Computed values

When Cu6Sn5 in C2/c is calculated with PBE, the shear modulus (isotropic average) is 35.0 GPa, the orientation-averaged Young's modulus is 91.7 GPa, the ν (polycrystalline) is 0.310, the single-crystal elastic constant C11 is 135 GPa, the single-crystal elastic constant C12 is 56.2 GPa and the single-crystal elastic constant C13 is 53.3 GPa. When Cu6Sn5 (C2/c) is measured, the shear modulus is 35.9 GPa (ultrasonic pulse-echo), the Young's modulus is 94.4 GPa (ultrasonic pulse-echo) and the Poisson's ratio is 0.31 (ultrasonic pulse-echo).

When B1 lanthanum monotelluride is calculated with HSEsol, the shear modulus (isotropic average) is 24.3 GPa, the orientation-averaged Young's modulus is 65.0 GPa, the ν (polycrystalline) is 0.334, the single-crystal elastic constant C11 is 168 GPa, the single-crystal elastic constant C12 is 14.2 GPa and the single-crystal elastic constant C13 is 14.2 GPa.

We ran PBE0 on β-silver(I) iodide and found that its calculated smallest valence-to-conduction band separation at the same k-point is 3.20 eV. Experimentally, it has a band gap of 2.8 eV.

We ran LAK on CeCoIn5 in P4/mmm (remark: in its own antiferromagnetic order) and found that its magnetic moment per atom is 0.00 Bohr magnetons per atom.

When buetschliite (K2Ca(CO3)2) is calculated with r²SCAN0, the single-crystal elastic constant C33 is 56.4 GPa, the single-crystal elastic constant C44 is 14.8 GPa and the single-crystal elastic constant C66 is 45.5 GPa.

When B2 TiRu in Pm-3m is calculated with PET-OMATPES (a learned potential that was trained on r²SCAN), at its own relaxed structure and not DFT's, the E_f is -0.85 eV atom⁻¹. In experiments on TiRu (Pm-3m), the formation enthalpy is -154 kJ/mol (by calorimetry).

When cubic strontium difluoride in Fm-3m (at the r²SCAN equilibrium geometry) is calculated with RPA, the bulk modulus K is 74 GPa. Experimentally, it has a bulk modulus of 69 GPa.

We ran r²SCAN on half-Heusler HfCoSb and found that its calculated smallest valence-to-conduction band separation at the same k-point is 2.05 eV.